Simulation summary

With PW91, we obtain for SnCu2 (I4/mmm) a calculated E_gap of 0.00 eV.
With DFT-HSE06, we obtain for w-BN ([11-20]–[0001] shear strain: +2.25%) a calculated E_gap of 6.50 eV. In the lab, unstrained BN (h-BN, P63/mmc) shows a band gap of 6.1 eV.
Calculations on TiSiC2 (P3m1) with DFT-HSE06 yield a calculated E_gap of 1.73 eV.
Calculations on zinc-blende SiGe (F-43m) (at 1.5 GPa) with GW (G0W0@PBE) yield a calculated E_gap of 0.99 eV. Experiment gives Si0.5Ge0.5 (alloy, amorphous) an optical gap of 1.43 eV (film, hydrogenated a-Si,Ge:H, about 50 at.% Ge, magnetron sputtered, Tauc plot).
With GW (G0W0@PBE), we obtain for hexagonal K3Sb a calculated E_gap of 0.83 eV. Experimentally, it has a band gap of 1.1 eV (hexagonal, n-type photocathode).
Calculations on LaSF (P4/nmm) with HSE06@PBE yield a calculated E_gap of 2.49 eV. Measurements on LaSF (P4/nmm) find an optical gap of 3.0 eV (tetragonal, PbFCl type, diffuse reflectance).
Calculations on B1 NaBr with GW (G0W0@LDA) yield a calculated E_gap of 6.61 eV. Experiment gives it a band gap of 7.1 eV.
Calculations on ordered In0.25Al0.75Sb (R3m) with B3LYP yield a calculated E_gap of 1.82 eV.
With PBE0, we obtain for zircon-type LuAsO4 (same cell size and shape as LuVO4) a calculated E_gap of 6.42 eV.
With PBE+D3(BJ), we obtain for antiperovskite K3BrO a calculated E_gap of 0.90 eV.
With WC, we obtain for InAl2As2Sb (I-4m2) a calculated E_gap of 0.59 eV.
With HSE06@PBE, we obtain for sphalerite-type CdTe (+1.5% biaxial strain parallel to (001), zero out-of-plane strain) a calculated E_gap of 1.32 eV. Measurements on unstrained CdTe (sphalerite, F-43m) find a band gap of 1.5 eV (at Γ).
With PBE0, we obtain for 2H-SiC (P63mc) a calculated E_gap of 3.91 eV. Measurements on it find a band gap of 3.2 eV (2H).
Calculations on ordered CuBr0.5Cl0.5 (P-4m2) with GFN1-xTB (tight binding) yield a calculated E_gap of 1.93 eV.
With HSE06@PBE, we obtain for MgCd2S3 (I-4m2) a calculated E_gap of 2.69 eV.
With HSE06@PBE, we obtain for hexagonal La2O3 (P-3m1) (uniaxial [11-20] strain of -1%) a calculated E_gap of 5.69 eV. Experimentally, unstrained La2O3 (P-3m1) has a band gap of 6.0 eV.
Calculations on cubic ZnSe (-1% biaxial strain parallel to (111)) with HSEsol yield a calculated E_gap of 2.40 eV. In the lab, unstrained ZnSe (F-43m) shows a band gap of 2.69 eV (direct).
With DFT-PBEsol, we obtain for CaZn2Sb2 (P-3m1) (at 1 GPa) a calculated E_gap of 0.00 eV. When CaZn2Sb2 (P-3m1) at ambient pressure is measured, the band gap is 0.26 eV (polycrystal, thermal gap from the Seebeck maximum).
With DFT (LDA), we obtain for YTlS2 (R-3m) a calculated E_gap of 1.20 eV.
With DFT-PBEsol, we obtain for RbAg3Cl4 (Pm-3m) a calculated E_gap of 0.95 eV.
With PBE+D3, we obtain for MgHg2Te3 (I-4m2) a calculated E_gap of 0.28 eV.
With HSE06@PBE, we obtain for hexagonal LiO (P63/mmc) (-1.5% biaxial strain parallel to (11-20)) a calculated E_gap of 4.50 eV. Measurements on unstrained LiO (P63/mmc) find an optical gap of 3.0 eV (powder, 295 K, UV/Vis diffuse reflectance).
Calculations on ordered InP0.75Sb0.25 (I-42m) with HSEsol yield a calculated E_gap of 0.88 eV.
Calculations on TiNiSn (F-43m) (same cell size and shape as HfNiSn) with PW91 yield a calculated E_gap of 0.45 eV.